{"formula": "SrGe2", "sg": "P-3m1", "expt.": "volume 25.11 Å³/atom (diffraction)", "xc": "PBEsol", "average volume per atom [A^3/atom]": 25}
{"formula": "LiPd7", "sg": "Fm-3m", "xc": "PBEsol", "average volume per atom [A^3/atom]": 14}